HSE predicts that CuInP₂S₆ (copper indium phosphorus sulfide) (space group No. 159) has a computed smallest valence-to-conduction band separation at the same k-point of 2.48 eV.
r2SCAN0 gives β-K2CO3 (space group C2/c) a computed smallest valence-to-conduction band separation at the same k-point of 6.86 eV and a density of 2.49 g/cm3. As measured, K2CO3 (monoclinic, P21/c) has a density of 2.428 g/cm³ (292 K).
r²SCAN predicts that LiAuC₂ (space group No. 187) has a computed smallest valence-to-conduction band separation at the same k-point of 1.80 eV.
HSE gives CsYb₂Br₅ (space group No. 140) a computed smallest valence-to-conduction band separation at the same k-point of 3.48 eV.
HSE predicts that T′-La2PdO4 (space group I4/mmm) has a computed smallest valence-to-conduction band separation at the same k-point of 1.31 eV.
r2SCANh gives Pb₂YF₇ (space group No. 15) a computed smallest valence-to-conduction band separation at the same k-point of 5.85 eV, a computed band-gap energy (incl. SOC) of 5.39 eV, a density of 7.50 g/cm3 and an E_compound − E_competing phases of 25 meV atom⁻¹.
HSE predicts that chalcopyrite BeSnAs₂ has a computed smallest valence-to-conduction band separation at the same k-point of 1.54 eV.
GGA-PBE predicts that V₂O₃ (divanadium trioxide) (space group No. 141) has a computed smallest valence-to-conduction band separation at the same k-point of 0.11 eV. When V2O3 (C2/c) is measured, the band gap is 0.6 eV (at an unstated temperature).
HSE gives MgCuP (space group F-43m) a computed smallest valence-to-conduction band separation at the same k-point of 1.77 eV.
HSE predicts that PdSeO₄ (palladium(II) selenate) (space group No. 15) has a computed smallest valence-to-conduction band separation at the same k-point of 3.50 eV, a density of 4.26 g/cm3 and an E_compound − E_competing phases of 7 meV atom⁻¹.
HSE06+D3 predicts that Hg3AsSe4Br (space group P63mc) has a computed smallest valence-to-conduction band separation at the same k-point of 2.23 eV, a density of 7.54 g/cm3 and an E_compound − E_competing phases of -11 meV atom⁻¹.
HSE predicts that BiCu₃S₃ (space group No. 161) has a computed smallest valence-to-conduction band separation at the same k-point of 2.12 eV. Experiment gives BiCu3S3 (P212121) a smallest direct gap of 1.18 eV (film, 80 K, optical absorption onset).